* ordered Sb2S0.5Te2.5, ultrathin sheet: HSE06 electron affinity 4.16 eV
* La2Pd6B in P-3m1, (0001) surface, 5.3 Å film: GAM density of states within about 0.2 eV of the Fermi level 0.453 states/eV per atom
* lead cadmium tin telluride Pb2CdSnTe4 in P2/m, point defect As_Te (next to 1 Cd, 3 Pb and 2 Sn), 6.25% As doping: r2SCAN (remark: doubtful: the cells may differ in a second way, such as a distortion that only some of them made, so their differences needn't come from the stated change) lattice constant a 7.893 Å, lattice constant b 4.403 Å, lattice constant c 7.986 Å, change in volume per atom -0.175 %
* Si8C5Ge3 in Cm, As substituting for Ge (site 1 of 3), 1 in 6: BEEF-vdW (remark: doubtful: it includes the strain energy of another functional's geometry) substitution energy 0.09 eV
* calcium platinum silicide Ca3Pt4Si2 in C2/m, (010) facet, 6.4 Å thin film: PBEsol work function 3.42 eV
* Co2In3 intermetallic in P-3m1, (0001) facet, 10.5 Å thin film: PBEsol work function 4.41 eV
* rubidium indium bismuth bromide Rb2InBiBr6 in R3, point defect Sr_Rb (site 1 of 2), on 1 of 6 sublattice sites: DD-RSH-CAM calculated gap between filled and empty levels 0.000 eV, net spin moment of the cell 1 μB, largest spin moment on one atom 0.424 μB
* Mg14CuAl intermetallic in P-6m2, neutral point defect Al_i, 48-atom host supercell: LDA density of states within about 0.4 eV of the Fermi level 0.339 states/eV per atom
* Ba2AuSn3 intermetallic in Fmmm, point defect Al_Sn (site 1 of 2), on 1 of 12 sublattice sites: PBEsol density of states within about 0.4 eV of the Fermi level 0.441 states/eV per atom
* BaY4In5 intermetallic in P4/mmm, (110) facet, 10.7 Å thin film: SOGGA (remark: doubtful: it includes the strain energy of another functional's geometry) surface energy 0.93 J/m2
* IrRuO4 in P21/c: LDA (remark: doubtful: it includes the strain energy of another functional's geometry) energy of mixing from RuO2 and IrO2 in the Pa-3 structure -12.68 meV/atom
* silver iron oxide AgFeO2 in C2/c, (001) facet, 5.0 Å thin film: PBEsol density of states within about 0.2 eV of the Fermi level 0.497 states/eV per atom, spin polarisation near the Fermi level -90.95 %, largest spin moment on one atom 2.443 μB
* strontium tin oxide SrSnO3 in Imma, point defect Ti_Sr, on 1 of 8 sublattice sites: HISS calculated widest gap near the Fermi level 2.438 eV, calculated gap between filled and empty levels 1.785 eV; vs expt.: undoped SrSnO3 (Pnma): optical gap = 4.1 eV (roughly, an indirect gap, at an unstated temperature)
* La5In3 intermetallic in I4/mcm, (101) facet, 11.0 Å thin film: r2SCAN calculated band gap 0.00 eV
* niobium carbide Nb2C in P-3m1, (10-10) facet, 5.4 Å thin film: r2SCAN calculated band gap 0.00 eV; vs expt.: bulk NbC0.5 (alloy, orthorhombic): band gap = 0 eV (a metal, no gap)
* Y4ZnAl in P4/mmm, (101) surface, 10.1 Å film: PBEsol work function 2.97 eV